According to DFT-PBEsol, CaLi2SiO4 [I-42m] (at 5 GPa) has a cell parameter a of 4.981 angstrom, a lattice constant c of 6.248 angstrom, a D_calc of 3.129 g cm⁻³, an avg. NN distance rNN of 1.798 angstrom, a shortest bond length from O to its first coordination sphere of 1.640 angstrom and a maximum distance from O to its first-shell neighbors of 1.640 angstrom. As measured, CaLi2SiO4 (tetragonal I-42m) at ambient pressure has a = 5.047, c = 6.486 Å. According to DFT-PBEsol, Cr2MnO4 [I41md] has a cell parameter a of 5.945 angstrom, a lattice constant c of 8.188 angstrom, a D_calc of 5.117 g cm⁻³, an avg. NN distance rNN of 1.981 angstrom, a shortest bond length from Cr to its first coordination sphere of 1.980 angstrom and a maximum distance from Cr to its first-shell neighbors of 1.995 angstrom. When Cr2MnO4 (spinel, Fd-3m) is measured, the density is 4.952 g/cm³ (X-ray). At the DFT-PBEsol level, Pd2SrAs2 [I4/mmm] shows a cell parameter a of 4.360 angstrom, a lattice constant c of 10.22 angstrom, a D_calc of 7.693 g cm⁻³ and an avg. NN distance rNN of 2.690 angstrom. When it is measured, a = 4.376, c = 10.167 Å (ThCr2Si2-type, collapsed tetragonal, powder XRD). According to PBE+D3(BJ), Al4C2Sn [R3m] (at 4 GPa) has a cell parameter a of 3.198 angstrom, a lattice constant c of 34.51 angstrom, a D_calc of 4.087 g cm⁻³, an avg. NN distance rNN of 2.118 angstrom, a shortest bond length from C to its first coordination sphere of 1.868 angstrom and a maximum distance from C to its first-shell neighbors of 2.120 angstrom.